DFT results

[r2SCAN] α-cristobalite SiO₂ in P4₁2₁2: mean electron mass = 0.53 electron masses [measured: SiO2 (amorphous): electron mass 0.5 m_e (film, tunnelling effective mass, thermally grown thin oxide, Fowler-Nordheim tunnelling)]
[r2SCAN+SOC] TlCdCrBr6 in P312: net moment = 0.33 μB per atom
[HSE06] YbFe₂Ge₂ in I4/mmm, nonmagnetic calculation: theoretical band gap = 0.00 eV [measured: YbFe2Ge2 (I4/mmm): band gap 0 eV (a metal, no gap)]
[HSE06] PbO₂ in Pnma (remark: doubtful): theoretical smallest direct gap = 0.617 eV